Calculated properties

Experiment gives AgGaO2 (R-3m) an optical gap of 2.4 eV (powder, optical onset). Calculations on 3R-silver gallate with DFT-HSE06 yield a calculated band gap of 2.03 eV.

Measurements on InSe (phase not stated) find a band gap of 1.2 eV (direct, bulk). Calculations on monoclinic indium(II) selenide with GW (G0W0@LDA) yield a calculated band gap of 1.46 eV.

Calculations on tetragonal hafnium zirconate (HfZrO₄) in I4̄m2 with vdW-DF-cx yield a calculated band gap of 4.04 eV.

Calculations on tetragonal zirconium vanadium carbide (ZrVC₂) in P4/mmm (+3% biaxial strain in the (001) plane, other dimensions held) with DFT-PBEsol yield a calculated band gap of 0.00 eV.

With DFT-HSE06, we obtain for rhombohedral scandium gallium aluminum oxide (Sc₂GaAlO₆) in R3 a calculated band gap of 6.38 eV.

When MoSeS (Janus 1H monolayer, P3m1) is measured, the optical gap is 1.75 eV (monolayer, 77 K, photoluminescence). With DFT (LDA), we obtain for monoclinic molybdenum sulfoselenide (MoSeS) in C2/m (-2% biaxial strain in the (100) plane) a calculated band gap of 0.77 eV.

With DFT-PBEsol, we obtain for orthorhombic CdZnGe₄O₁₀ in Amm2 (-2.4% biaxial strain in the (001) plane) a calculated band gap of 1.13 eV.

As measured, SiC (4H polytype, P63mc) at ambient pressure has a band gap of 3.26 eV. Calculations on 14H-carborundum in P3m1 (at 7.5 GPa) with PBE0@PBE yield a calculated band gap of 3.39 eV.